Computed values

Task: estimate the hybrid DFT (HSE06) result for Ti₃Sc₃P₂As₃Sb in Cm, monoclinic.
Answer: theoretical band gap 0.0 eV

Q: What does HISS give for Hf3V4N7 in C2/m (on the lattice of Hf3Nb4N7)?
A: The theoretical band gap is 0.0 eV.

Task: estimate the DFT (PBEsol) result for CuRh₂Zr₃ in P4/mmm, tetragonal.
Answer: theoretical band gap 0.0 eV

Task: estimate the evGW0@r2SCAN result for C₂H₄Sb₄ in Cc, monoclinic.
Answer: theoretical band gap 1.9 eV

Task: estimate the vdW-DF-cx result for CuPt₇ in Fm3̄m, cubic (at a pressure of 10 GPa).
Answer: theoretical band gap 0.0 eV

Q: What does hybrid DFT (HSE06) give for SnGeSe2 in R-3m (+3% uniaxial strain along [11-20])?
A: The theoretical band gap is 0.0 eV.

Task: estimate the MS-PBEl result for Pt3Ni3GeSi2 in I-4m2 (at 6 GPa).
Answer: theoretical band gap 0.0 eV

Q: What does hybrid DFT (HSE06) give for PbS (lead(II) sulfide) in Amm2, orthorhombic?
A: The theoretical band gap is 0.7 eV.
Experimentally, PbS (phase not stated) has a band gap of 0.41 eV (bulk value).

Task: estimate the B3LYP result for GeSi₅ in P3m1, trigonal (+1.2% uniaxial deformation along [112̄0]).
Answer: theoretical band gap 1.4 eV

Q: What does DFT (PBEsol) give for GaCo₄Ru₃ in P4/mmm, tetragonal (constrained to the Fe₃Co₄Ga lattice)?
A: The theoretical band gap is 0.0 eV.

Task: estimate the DD-r2SCANH result for AlSe₂ in P1, triclinic.
Answer: theoretical band gap 2.2 eV

Q: What does HISS give for Bi₂ScO₄Cl in P4/mmm, tetragonal?
A: The theoretical band gap is 3.1 eV.

Task: estimate the hybrid DFT (HSE06) result for ErAsO4 in I41/a.
Answer: theoretical band gap 6.0 eV

Task: estimate the SOGGA11 result for ordered GeS₀.₂Se₀.₄Te₀.₄ in R3̄m, rhombohedral (at a pressure of 3 GPa).
Answer: theoretical band gap 0.0 eV

Task: estimate the r2SCAN-L result for Ge₂SnSSe₂ in Imm2, orthorhombic (remark: doubtful: so small a gap may close between the k-points).
Answer: theoretical band gap 0.0 eV

Task: estimate the HSE06+D3(BJ) result for InHgBr₄ in P1̄, triclinic (constrained to the HgGaBr₄ lattice).
Answer: theoretical band gap 3.2 eV

Q: What does HSE06+D3 give for C₁₆H₁₁IO in P1, triclinic?
A: The theoretical band gap is 3.0 eV.

Task: estimate the SCC-DFTB (tight binding) result for hexagonal diamond silicon ((112̄0) biaxial strain, ε = -2.4%).
Answer: theoretical band gap 1.5 eV
Experimentally, unstrained Si (4-layer polytype, P63/mmc) has a band gap of 1.2 eV (optical transmission).

Q: What does optB88-vdW give for Pb2S3 in P21/c?
A: The theoretical band gap is 0.0 eV.

Q: What does HSE12 give for CdIn₂SrCl₆ in R3, rhombohedral?
A: The theoretical band gap is 4.6 eV.

Task: estimate the HSE06+D3(BJ) result for Ti₃S₄SeTe in P3m1, trigonal (at a pressure of 2 GPa).
Answer: theoretical band gap 0.0 eV

Task: estimate the hybrid DFT (HSE06) result for Ga7P2As3Sb2 in Cm (at 1 GPa).
Answer: theoretical band gap 1.0 eV

Q: What does DFT (PBEsol) give for SnHgPb₂TeSe₃ in Pm, monoclinic (at a pressure of 1.5 GPa)?
A: The theoretical band gap is 0.0 eV.

Task: estimate the DFT (LDA) result for PtTi₅ in Cmmm, orthorhombic (uniaxial ε_[010] = +3%, ε_⊥ = 0).
Answer: theoretical band gap 0.0 eV